First-principles data

Compound & Space group & System & Theory & Remark & Theoretical E$_{gap}$ [eV] & experiment \\
\hline
MoTa$_{2}$ & P4/mmm, #123 & - & DFT-HSE06 & - & 0.00 & - \\
M'-YTaO4 & P2/c & - & CAM-B3LYP & - & 8.86 & optical gap 5.1 eV (at an unstated temperature, from absorption and luminescence, on a powder) \\
SZr & P4/nmm, #129 & - & DFT-PBEsol & - & 0.00 & SZr (NaCl type, Fm-3m): band gap 0 eV (a metal, no gap) \\
AlAsInP(100) slab & Pmn2$_{1}$, #31 & 6.1 Å thin film & r²SCAN+rVV10 & - & 0.95 & - \\
Pb$_{2}$SeTe & C2/m, #12 & - & HISS & - & 1.09 & PbSe0.5Te0.5 (alloy, Fm-3m): band gap 0.3 eV (300 K, optical gap) \\
Pt(10$\bar{1}$1) slab & P6$_{3}$/mmc, #194 & 8.6 Å thin film & r²SCAN+SOC & - & 0.00 & bulk Pt (Fm-3m): band gap 0 eV (a metal, no gap) \\
Heusler AlPd$_{2}$Ti & - & - & r²SCAN+SOC & - & 0.00 & - \\
Ra$_{2}$Si(311) slab & Fm$\bar{3}$m, #225 & 9.7 Å thin film & DFT-HSE06 & - & 0.00 & - \\
As$_{2}$Cl$_{2}$Hg$_{3}$ & P$\bar{1}$, #2 & - & HSE06+D3 & - & 1.38 & - \\
ScTeSe4 & C2/m & sheet, 1 layer & DFT (LDA) & - & 0.00 & - \\
MnRuSnTi(110) slab & F$\bar{4}$3m, #216 & 8.7 Å thin film & MVS & doubtful & 0.00 & - \\
AuInTe$_{2}$(100) slab & P2$_{1}$, #4 & 6.8 Å thin film & DFT-r2SCAN & - & 1.21 & - \\
Ga$_{2}$Mg & P6$_{3}$/mmc, #194 & - & HISS & - & 0.00 & - \\
CuO$_{2}$Sc & Cmcm, #63 & - & DFT-PBEsol & - & 2.30 & CuO2Sc (phase not stated): optical gap 3.3 eV \\
Ag$_{3}$Cu(11$\bar{2}$0) slab & P$\bar{6}$m2, #187 & 4.2 Å thin film & HSEsol & - & 0.00 & - \\
BiCu$_{2}$Sc$_{2}$(101) slab & P4/mbm, #127 & 5.0 Å thin film & DFT-HSE06 & - & 0.00 & - \\
NbTa$_{3}$V(010) slab & C2/m, #12 & 6.8 Å thin film & DFT-HSE06 & - & 0.00 & - \\
HfO$_{4}$Zr & I4$_{1}$/a, #88 & - & DD-RSH-CAM & - & 6.90 & - \\
Hg$_{2}$MgSe$_{5}$Zn$_{2}$(100) slab & I$\bar{4}$m2, #119 & 6.2 Å thin film & r²SCAN+D4 & - & 1.49 & - \\
spinel Ge$_{2}$N$_{4}$Sn & - & - & DFT-HSE06 & - & 2.77 & - \\
MgS$_{2}$Zn(11$\bar{2}$0) slab & P3m1, #156 & 3.9 Å thin film & DFT-PBEsol & - & 3.33 & - \\
Sr2SiF8 & C2/m & - & vdW-DF3-opt2 & - & 6.55 & - \\
SrAl & R-3m & (11-20) surface, 11.2 Å film & DFT-PBEsol & - & 0.00 & - \\
MgCN2 & R-3m & - & DFT-HSE06 & - & 5.15 & - \\